DFT results

SCAN gives Cu₂GaBTe₃Se in P1, #1 a computed energy gap of 0.86 eV.
HSE12s predicts that GaB3N3P in R3m has a computed energy gap of 0.73 eV.
optB86b-vdW gives the La-Ag-Au compound LaAg₂Au₂ in Immm, #71 a computed energy gap of 0.00 eV.
GLLB-SC gives SnSSe in I2₁2₁2₁, #24 a computed energy gap of 3.01 eV. In experiments on SnSSe (alloy, P-3m1), the band gap is 1.59 eV (nanostructure, diffuse reflectance).
HSE predicts that ordered Cs₀.₂Rb₀.₈I in Immm, #71 has a computed energy gap of 4.79 eV.
r²SCAN gives the Nb-Mn-Ir-Ni compound NbMnIrNi in Pmmm, #47 a computed energy gap of 0.00 eV.
vdW-DF3-opt1 gives BeCd₃SeTe₃ in Cm, #8 (on the lattice of BeZn3SeTe3) a computed energy gap of 0.85 eV.
HSE gives MoTe₂ (molybdenum telluride) in P-6m2, #187 a computed energy gap of 1.45 eV. Experimentally, MoTe2 (2H) has a band gap of 1.0 eV (bulk, approximate value).
HSE gives AlSiCN in P3m1, #156 (-3% biaxial strain in the (11-20) plane) a computed energy gap of 4.17 eV.
HSE gives MgLaNO in P4/mmm, #123 a computed energy gap of 1.21 eV.
HSE gives Sr₃Sc₂O₅Se in P4/mmm, #123 a computed energy gap of 4.20 eV.
HSE predicts that Ge₂N₂O in Imm2, #44 (-0.8% biaxial strain in the (001) plane) has a computed energy gap of 4.39 eV.